First-principles data

Calculations on wurtzite-derived zinc silicon nitride with HSE06@PBE yield a computed min. direct gap of 5.204 eV.
With DFT-PBEsol, we obtain for chalcopyrite CuInS2 (space group I-42d) (remark: doubtful: the gap is so narrow that the bands may be crossed or inverted) a computed min. direct gap of 0.031 eV. Experimentally, it has a band gap of 1.54 eV (direct).
Calculations on tetragonal SnHfBa₃O₇ (space group No. 107) with DFT-HSE06 yield a computed min. direct gap of 4.757 eV.
Calculations on orthorhombic Pb₃Mg₂S₃Se₂ (space group No. 44) with DFT-HSE06 yield a computed min. direct gap of 1.229 eV.
With DFT-HSE06, we obtain for orthorhombic Ca₃SiO (space group No. 74) (uniaxial ε_[010] = +1%, ε_⊥ = 0) a computed min. direct gap of 0.589 eV, a strain-induced change in total energy of 0.740 meV/atom and a stress along the uniaxial loading direction (positive for tension) of 1.262 GPa. In the lab, unstrained Ca3SiO (Imma) shows a band gap of 0.87 eV (powder, diffuse reflectance).
Calculations on Ge2SnSiO8 (space group Pmmm) with DD-r2SCANH yield a computed min. direct gap of 4.638 eV.
With SCAN0, we obtain for trigonal SnIn₂MgO₆ (space group No. 164) a computed min. direct gap of 2.456 eV and a median of the optical transition energies of 10.23 eV.
Calculations on monoclinic BaAs₂F₈ (space group No. 12) with r2SCAN+rVV10 yield a computed min. direct gap of 5.013 eV.
With DD-r2SCANH+SOC, we obtain for cubic hafnium(IV) nitride (space group No. 220) (+3% (110) biaxial strain) a computed min. direct gap of 1.864 eV. When unstrained Hf3N4 (I-43d) is measured, the band gap is 1.8 eV (at an unstated temperature, by x-ray absorption and emission).
With vdW-DF3-opt2, we obtain for triclinic C₄H₂₀B₄Cl₂N₂O₆ (space group No. 2) a computed min. direct gap of 3.922 eV.
With DFT-HSE06, we obtain for monoclinic ordered In₀.₆Sc₀.₄N (space group No. 12) (+3% strain applied along the [001] axis) a computed min. direct gap of 2.542 eV.
Calculations on orthorhombic PbS (lead sulfide) (space group No. 38) (+1.5% (001) biaxial strain, out-of-plane dimension fixed) with DFT-HSE06 yield a computed min. direct gap of 1.353 eV, a strain-induced change in total energy of 0.940 meV/atom and a mean in-plane normal stress in the tension-positive convention of 0.393 GPa. Measurements on unstrained PbS (rocksalt, Fm-3m) find a smallest direct gap of 0.41 eV (300 K, direct).
With DD-RSH-CAM, we obtain for coesite (silica) (-0.8% strain applied along the [001] axis) (remark: doubtful: a label or description may not fit the structure that was computed) a computed min. direct gap of 10.62 eV. In the lab, unstrained SiO2 (P42/mnm) shows an optical gap of 8.75 eV (single crystal, 290 K, optical absorption threshold).
Calculations on triclinic C₄H₁₂F₄O₂Te₂Ge₂ (space group No. 2) (at p = 4.5 GPa) with DFT-HSE06 yield a computed min. direct gap of 4.250 eV.
Calculations on hexagonal In₂BiLaO₆ (space group No. 187) with DFT-r2SCAN yield a computed min. direct gap of 2.664 eV.
With evGW0@r2SCAN, we obtain for monoclinic Na₃TaF₈ (sodium octafluorotantalate) (space group No. 15) (+2% (100) biaxial strain) a computed min. direct gap of 10.07 eV.